{"formula": "Re₃CoIr", "sg": "Cmcm", "xc": "r²SCAN", "largest local moment [Bohr magnetons]": 1.48, "spontaneous magnetization [T]": 0.00, "Fermi-level spin polarization magnitude [%]": 0.00, "energy of the lowest non-ferromagnetic order relative to the ferromagnetic state [meV per magnetic atom]": -107}
{"formula": "orthorhombic lanthanum manganese oxide", "xc": "r²SCAN", "largest local moment [Bohr magnetons]": 3.39, "spontaneous magnetization [T]": 0.78, "Fermi-level spin polarization magnitude [%]": 100, "energy of the lowest non-ferromagnetic order relative to the ferromagnetic state [meV per magnetic atom]": 30, "experiment": "ordered moment = 3.87 μB (orthorhombic perovskite, powder, for Mn, earlier experiment)"}
{"formula": "Ta₂Fe₃Co", "sg": "P6₃/mmc", "xc": "r²SCAN", "largest local moment [Bohr magnetons]": 2.48, "spontaneous magnetization [T]": 1.19, "Fermi-level spin polarization magnitude [%]": 3, "energy of the lowest non-ferromagnetic order relative to the ferromagnetic state [meV per magnetic atom]": 9}
{"formula": "ferberite (FeWO4)", "sg": "P2/c", "xc": "r2SCAN+U", "largest local moment [Bohr magnetons]": 3.45, "spontaneous magnetization [T]": 0.00, "energy of the lowest non-ferromagnetic order relative to the ferromagnetic state [meV per magnetic atom]": -5, "experiment": "ordered moment = 4.75 μB (for Fe, at 30 K, by neutron diffraction, on a powder)"}
{"formula": "Cu2MnGe", "sg": "I4/mmm", "xc": "r²SCAN", "largest local moment [Bohr magnetons]": 3.74, "spontaneous magnetization [T]": 0.85, "Fermi-level spin polarization magnitude [%]": 26, "energy of the lowest non-ferromagnetic order relative to the ferromagnetic state [meV per magnetic atom]": 35, "experiment": "Cu2MnGe (tetragonal): saturation moment per atom = 0.71 μB (printed as average moment per Mn atom)"}
{"formula": "cubic Laves phase UMn₂", "xc": "r²SCAN", "largest local moment [Bohr magnetons]": 3.01, "spontaneous magnetization [T]": 0.69, "Fermi-level spin polarization magnitude [%]": 57}
{"formula": "MnCN₂ (manganese(II) carbodiimide)", "sg": "P6₃/mmc", "xc": "r²SCAN", "largest local moment [Bohr magnetons]": 4.17, "spontaneous magnetization [T]": 0.00, "energy of the lowest non-ferromagnetic order relative to the ferromagnetic state [meV per magnetic atom]": -110}
{"formula": "Gd5Sc3O12", "sg": "P-1", "xc": "r²SCAN", "remark": "the magnetic order is undecided", "largest local moment [Bohr magnetons]": 6.85, "spontaneous magnetization [T]": 0.31, "energy of the lowest non-ferromagnetic order relative to the ferromagnetic state [meV per magnetic atom]": -2}
{"formula": "PdAs₂O₆ (palladium(II) metaarsenate)", "sg": "P3̄1m", "xc": "r²SCAN", "largest local moment [Bohr magnetons]": 1.36, "spontaneous magnetization [T]": 0.00, "energy of the lowest non-ferromagnetic order relative to the ferromagnetic state [meV per magnetic atom]": -48.8, "experiment": "ordered moment = 1.92 μB (for Pd, at 5 K, by neutron diffraction, on a powder)"}
{"formula": "Ti₂NbMo₃Ga₂", "sg": "C2", "xc": "r²SCAN", "remark": "the magnetic order is undecided", "largest local moment [Bohr magnetons]": 0.22, "spontaneous magnetization [T]": 0.08, "Fermi-level spin polarization magnitude [%]": 3, "energy of the lowest non-ferromagnetic order relative to the ferromagnetic state [meV per magnetic atom]": 4}
{"formula": "SrYbZn₂O₄", "sg": "P2₁/c", "xc": "r²SCAN", "remark": "the magnetic order is undecided", "largest local moment [Bohr magnetons]": 0.22, "spontaneous magnetization [T]": 0.02, "energy of the lowest non-ferromagnetic order relative to the ferromagnetic state [meV per magnetic atom]": 0.0}
{"formula": "orthorhombic gadolinium ferrite", "xc": "r2SCAN+U", "remark": "the magnetic order is undecided", "largest local moment [Bohr magnetons]": 6.85, "spontaneous magnetization [T]": 0.00, "energy of the lowest non-ferromagnetic order relative to the ferromagnetic state [meV per magnetic atom]": -113, "experiment": "saturation magnetisation = 0.0094 T (weak ferromagnetism of canted antiferromagnet)"}